DFT results

According to GGA-PBEsol, TaRu2 in P63/mmc (remark: without LO-TO splitting) has a highest Γ-point phonon frequency of 257 cm⁻¹.
According to r²SCAN+D3(BJ), MgY2SnO6 in R-3 has a formation enthalpy of -3.09 eV/atom.
At the HSE level, Au2ZnSnTe4 in I-4 (on the lattice of Au2ZnGeTe4) shows a calculated band gap E_g of 0.21 eV.
According to PBEsol+DMFT, VPt2S6 in C2/m has a largest long-lived d-shell local moment in the paramagnetic state of 1.087 μ_B, a maximum instantaneous local moment of a d shell of 1.923 μ_B and a m*/m_band of 1.977.
At the GGA-PBEsol level, Na2AsPS4 in P1 (-1% uniaxial strain along [001]) shows an energy relative to the unstrained structure of 0.118 meV/atom and a σ (uniaxial, tension positive) of -0.163 GPa.
At the vdW-DF2 level, NbWO4 in Pm shows a V/N of 12.9 Å3/atom.
At the GGA-PBEsol level, Sn3As2Se6 in P-3 shows a V/N of 27.3 Å3/atom.
At the PET-MAD-S 1.6 (machine-learned potential) level, ZrV2C2 in Immm shows a softest optical mode frequency at q = 0 (negative if unstable) of 155.7 cm⁻¹.
At the SG4 level, wurtzite BeO in P63mc (+2% uniaxial strain along [1-100]) shows a softest optical mode frequency at q = 0 (negative if unstable) of 320.9 cm⁻¹, an average high-frequency dielectric constant of 3.143 and a directionally averaged long-wavelength refractive index of 1.773. In the lab, unstrained BeO (P63mc) shows an electronic permittivity of 3 (optical dielectric constant). In the lab, unstrained BeO (bromellite, P63mc) shows a refractive index of 1.725.
At the GGA-PBEsol level, MgHfZn4 in P6/mmm shows a density of states within about 0.2 eV of the Fermi energy of 0.295 states/eV per atom, a VRH shear modulus G of 52.19 GPa, a Young's modulus (Voigt–Reuss–Hill average) of 129.4 GPa, an elastic constant C11 of 201.1 GPa, an elastic constant C12 of 49.05 GPa and an elastic constant C13 of 33.99 GPa.
At the rVV10 level, Ga2SeTe2 in R-3m shows a K_0 of 41 GPa. Experiment gives Ga2SeTe2 (defect zincblende, periodic 2D vacancy structures, F-43m) a bulk modulus of 45 GPa (powder, 300 K, high-pressure X-ray diffraction in diamond anvil cell).
According to HSE, TiOsTe in F-43m (on the lattice of TiFeTe) has a calculated direct gap E_g,dir of 2.293 eV.
At the r²SCAN+D3(BJ)-ATM level, SrCaZr2N4 in P4mm shows a formation enthalpy of -1.60 eV/atom.
At the r²SCAN level, ordered Ga0.2Al0.8N in R3m shows a hole effective mass (harmonic mean over directions) of 0.698 m_e.
According to AM05, YCoNiB2 in I-4m2 has a V/N of 11.2 Å3/atom.
At the r²SCAN+rVV10 level, Bi4Se4Br3Cl in Cm (remark: doubtful: it includes the strain energy of another functional's geometry) shows a formation enthalpy of -0.75 eV/atom.
According to HSE, BeCdSeTe in Pmm2 (+0.5% uniaxial strain along [001]) has a calculated direct gap E_g,dir of 1.822 eV.
According to GGA-PBEsol, BaGa2Ge2 in I4/mmm has a density of states within about 0.2 eV of the Fermi energy of 0.381 states/eV per atom, an elastic constant C11 of 56.19 GPa, an elastic constant C12 of 56.45 GPa, an elastic constant C13 of 43.27 GPa, an elastic constant C33 of 63.12 GPa and an elastic constant C44 of 9.41 GPa.
According to PET-OMat-S (machine-learned potential), Mg2BeCd3Te6 in P3m1 has a V/N of 33.5 Å3/atom.
At the HSEsol+SOC level, ordered PtCd0.5Zn0.5 in Pmmm shows a density of states within about 0.2 eV of the Fermi energy of 0.181 states/eV per atom and a mean carrier speed at the Fermi energy of 11.86 10⁵ m/s.
According to GGA-PBEsol, Ti3GeO8 in Pmmm (remark: without LO-TO splitting) has a highest Γ-point phonon frequency of 806 cm⁻¹.
According to optB86b-vdW, TiPt in P21/m (remark: doubtful: it includes the strain energy of another functional's geometry) has a formation enthalpy of -0.95 eV/atom.
According to GGA-PBEsol, 2H-YCuO2 (+0.8% biaxial strain in the (10-10) plane) has a softest optical mode frequency at q = 0 (negative if unstable) of 39.52 cm⁻¹, a Tr(κ_L)/3 at 300 K of 19.04 W/(m·K), a phonon thermal conductivity κ_ph in the plane normal to c at 300 K of 16.14 W/(m·K), a lattice thermal conductivity parallel to c (300 K) of 24.83 W/(m·K) and an average lattice thermal conductivity of the isotopically pure crystal at 300 K of 19.35 W/(m·K).
According to r²SCAN, HgBe3Se3Te in P3m1 has a formation enthalpy of -0.55 eV/atom.